Calculated properties

Crystal, Space group, Case, Method, Remark, Result, experiment
SnCuO2, P4mm, "sheet, 1 layer", DFT-LDA, doubtful, average DOS within approximately ±0.2 eV of the Fermi level 0.243 states/eV per atom, -
ordered Ga0.5Al0.5P, P-4m2, "neutral missing Al atom, 32-atom supercell, referenced to the pure elements", DFT (PBEsol), -, defect formation enthalpy ΔH_f 4.97 eV, -
zinc-blende ScN, F-43m, -, SCAN, -, atomic volume 14.5 Å^3/atom, ScN (Fm-3m): volume = 11.39 Å³/atom (diffraction)
zinc-blende BP, F-43m, "neutral P vacancy, 54-atom cell, P-rich", PET-OMat-S (machine-learned potential), -, defect formation enthalpy ΔH_f 5.60 eV, -
ordered Ge0.9375Si0.0625, Pm, -, DFT (PBE), -, lattice parameter a 7.022 Å; b 4.059 Å; lattice parameter c 13.31 Å, -
TiCrN2 (110) surface, P4/mmm, t_film = 8.3 Å, DFT (PBE), -, E_vac − E_F 3.15 eV, -
LiSi2N3, Cmc21, -, DFT-LDA, doubtful: it includes the strain energy of another functional's geometry, E_f -1.53 eV/atom, -
SrAu2 (11-20) surface, P6/mmm, t_film = 9.6 Å, r2SCAN+rVV10, -, average DOS within approximately ±0.2 eV of the Fermi level 0.307 states/eV per atom, -
Ru2RhCo2 (11-20) surface, R3m, t_film = 7.8 Å, DFT (PBEsol), -, E_vac − E_F 4.50 eV, -
ordered Sc0.5Al0.5N, R-3m, "O substitutional on N, 1/14 substitution", DFT (PBE), doubtful, ΔE_sub -2.42 eV, -
MnS, R-3m, "neutral B interstitial, 28-atom simulation cell", DFT (PBE), -, calculated gap between the highest occupied and lowest unoccupied levels 0.076 eV, -
SiCO4, P1, -, MACE-MPA-0 (machine-learned potential), -, K_0 61 GPa, -
Y4O4TeSe, Cmmm, -, LAK, -, hole conductivity effective mass (directional harmonic mean) 0.598 m_0, -
Ni3Fe, -, "(111) thin film, thickness of about 8 Å, with substitution of the outermost Ni by Pt", DFT (PBEsol), -, mean NN distance 2.454 Å; out-of-plane distance between the outermost atoms 6.426 Å; first-neighbor distance from a substitutional site to the film's host atoms 2.469 Å, -
β-KBiS2, -, -, PET-OMat-S (machine-learned potential), -, atomic volume 27.8 Å^3/atom, "volume = 27.18 Å³/atom (293 K, diffraction)"
ordered YAl1.5Ga0.5N3, P1, -, DFT (PBEsol), -, electron effective mass 0.60 m_0, -
AlIn2Ga9Se12, P31m, -, PBE+D3(BJ), -, E_f -0.55 eV/atom, -
WNb, -, "(100) thin film, thickness of about 10 Å, with substitution of the outermost Nb by Re", DFT (PBE), -, E_vac − E_F 4.17 eV, -
La2Ni2In, P4/mbm, "neutral antisite Ni on the In sublattice, 30-atom supercell, referenced to the pure elements", r2SCAN meta-GGA, -, defect formation enthalpy ΔH_f 1.60 eV, -
AgInTe2 (110) surface, I-42d, t_film = 9.0 Å, DFT-LDA, -, EA 4.25 eV, -
TiS (11-20) surface, P-6m2, t_film = 11.3 Å, DFT-LDA, doubtful: it includes the strain energy of another functional's geometry, γ_surf 2.13 J m⁻², -
Na3AsS4 (001) surface, P-421c, t_film = 14.4 Å, DFT (PBE), -, EA 4.22 eV, -
IrPd2Ni3Si3, Amm2, -, r2SCAN meta-GGA, -, calculated E_g 0.00 eV, -
CaCu5-type YNi5, -, "Sr substitutional on Y, 1/6 substitution", r2SCAN meta-GGA, doubtful: it includes the strain energy of another functional's geometry, ΔE_sub 1.99 eV, -
PtPdGeSi (100) surface, Pmn21, t_film = 7.1 Å, DFT (PBEsol), -, average DOS within approximately ±0.2 eV of the Fermi level 0.394 states/eV per atom, -
HgZnSe2, R3m, "(11-20) surface, 8.3 Å film", HSE06 hybrid DFT, -, EA 4.19 eV, -
InAlGaN3, Pmm2, "neutral Ga vacancy, 24-atom cell", HSE06@PBE, doubtful, calculated largest E_g near the Fermi energy 0.576 eV, -
Ga2AlN3, P3m1, "(11-20) surface, 6.3 Å film", HSE06@PBE, -, EA 3.53 eV, -
ordered FeSe0.5Te0.5 (11-20) surface, P-6m2, t_film = 4.0 Å, DFT (PBE), -, E_vac − E_F 4.83 eV, -
ZrSi2, Fddd, "neutral N interstitial, supercell size: 36 atoms, chemical potential limit: Si-rich", PET-OMat-S (machine-learned potential), -, defect formation enthalpy ΔH_f 0.32 eV, -
low cristobalite (SiO2), -, "neutral H interstitial, supercell size: 24 atoms, chemical potential limit: Si-rich", optB88-vdW, doubtful: it includes the strain energy of another functional's geometry, defect formation enthalpy ΔH_f 2.48 eV, -
ordered Ba0.5Sr0.5O, P4/mmm, -, PW91, doubtful: it includes the strain energy of another functional's geometry, mixing energy relative to BaO and SrO in the Fm-3m structure 45.85 meV atom⁻¹, -